Calculated properties

crystal; symmetry; system; functional; volume [Å³ per atom]; experimental value
TlPbI3; Cmcm; -; DFT-PBE; 44; volume 40.81 Å³/atom (diffraction)
cubic RuTe2; -; -; DFT-PBE; 22; volume 21.75 Å³/atom (diffraction)
cubic Laves phase CaPt2; -; -; DFT-r2SCAN; 19; -
Ga3AlP4; P3m1; -; GFN1-xTB (tight binding); 22; -
NdNiGe3; Cmmm; -; DFT-PBE; 19; -
Cd3Cu3P4; P-42m; P = 8 GPa; DFT-PBE; 18; -
SrMg2As2; P-3m1; -; PET-OMAD-S (machine-learned potential); 25; -
Mg6S4TeSe; R3; -; DFT-PBEsol; 25; -
MgPb2Hg3S6; P4/mmm; -; DFT-PBE; 23; -
FeNiB; Fmmm; -0.5% equibiaxial strain in (100); DFT-PBEsol; 9; -
TiSSe; P3m1; -; PBE+D3(BJ); 20; -
La2MoO6; P-31m; -; DFT-PBEsol; 14; La2MoO6 (I-42m): volume 14.85 Å³/atom (diffraction)
Be4Zn4S7Se; P3m1; -; PET-OMat-S (machine-learned potential); 18; -
Hf2S3Se; P3m1; -; rev-vdW-DF2; 23; -
NiFe; R-3m; +0.5% equibiaxial strain in (0001); SevenNet-0 (machine-learned potential); 11; unstrained NiFe (P4/mmm): volume 11.49 Å³/atom (diffraction)
KLuS2; R-3m; -; DFT-r2SCAN; 25; volume 24.61 Å³/atom (301 K, diffraction)